Pt2Si3 [P63/mmc] (+0.8% biaxial strain in the (0001) plane) was studied in RPBE, where its calculated band gap equals 0.00 eV.
Within DFT-PBE, Hf2Ti5N7 [Immm] (-3.6% biaxial strain in the (001) plane, other dimensions held) is found to have a calculated band gap of 0.00 eV.
Within DFT-PBE, AgAuCuBi [P3m1] is found to have a calculated band gap of 0.00 eV.
Within PBE+D3(BJ), gallium aluminum antimonide (GaAlSb2) [R3m, no. 160] is found to have a calculated band gap of 0.15 eV.
MgAg2SiSe4 [I-4, no. 82] (using the MgAg2SiS4 cell parameters) was studied in DFT (LDA), where its calculated band gap equals 1.45 eV.
Within WC, Nb3MoO8 [Cmmm] (-2% biaxial strain in the (100) plane) is found to have a calculated band gap of 0.00 eV.
A sheet of MgSiS3 was studied in DFT-HSE06, where its calculated band gap equals 0.00 eV.
Within PW91, TiNbAlC [P-6m2] (+1% biaxial strain in the (0001) plane, other dimensions held) is found to have a calculated band gap of 0.00 eV.
Within PBEsol0, Y2TaPO8 [Cm, no. 8] (using the La2TaPO8 cell parameters) is found to have a calculated band gap of 4.83 eV.
Within PBEsol+U, Ba3MgP2O [P4/mmm, no. 123] is found to have a calculated band gap of 0.45 eV.
GeSi2C3 [P6_3mc, no. 186] ((11-20) in-plane biaxial strain of -0.8%) was studied in LDA+SOC, where its calculated band gap equals 1.79 eV.
Within AM05, calcium strontium tin oxide (CaSrSn2O6) [P4/mmm, no. 123] (pressure: 1.5 GPa) is found to have a calculated band gap of 1.05 eV.
monoclinic GaAlO3 (+5.4% shear, axes [001] and [010]) was studied in GLLB-SC, where its calculated band gap equals 5.87 eV. When GaAlO3 (alloy, R-3c) is measured, the band gap is 6.45 eV (film, XPS energy-loss onset).
Within DFT-PBE, intermetallic MnFe2Co [C2/m, no. 12] (under uniaxial strain of -2.4% in the [100] direction) is found to have a calculated band gap of 0.00 eV.
glaserite-type K3NaSe2O8 [P-3m1] (+3% uniaxial strain along [1-100]) was studied in DFT-PBEsol, where its calculated band gap equals 3.78 eV.
Within HSE06@PBE, sodium bismuth hafnium oxide (NaBiHf2O6) [P4mm, no. 99] is found to have a calculated band gap of 4.27 eV.
Within WC, titanium molybdenum sulfide (TiMoS3) [P2_1/m, no. 11] ((001) in-plane biaxial strain of -0.75%) is found to have a calculated band gap of 0.00 eV.
A nanosheet of Ge2SSe was studied in LDA (VWN), where its calculated band gap equals 1.06 eV.
TaGe2Sb [R3m, no. 160] ((0001) in-plane biaxial strain of +2%) was studied in DFT-r2SCAN, where its calculated band gap equals 0.00 eV.
WMoS2Se2 [Pm] (-1.5% biaxial strain in the (001) plane) was studied in DFT (LDA), where its calculated band gap equals 0.89 eV. Experimentally, WMoS2Se2 (alloy, P63/mmc) has an optical gap of 1.74 eV (nanostructure, UV-Vis absorbance).
Within DFT (LDA), SrTiO3 (strontium titanate) [Amm2, no. 38] (under uniaxial strain of +0.8% in the [100] direction) (remark: doubtful: the cell may not be fully relaxed) is found to have a calculated band gap of 1.82 eV. When unstrained SrTiO3 (Pm-3m) is measured, the band gap is 3.2 eV (powder, photoelectrochemical photocurrent spectrum).
SnSiC2 [R3m] (+2.4% biaxial strain in the (0001) plane, other dimensions held) was studied in DFT-PBEsol, where its calculated band gap equals 1.03 eV.
NaLiBi2O6 [R3] (on the lattice of NaLiNb2O6) was studied in DFT-r2SCAN, where its calculated band gap equals 2.12 eV.
Within WC, intermetallic Ni4AgCuSn2 [P4/mmm, no. 123] is found to have a calculated band gap of 0.00 eV.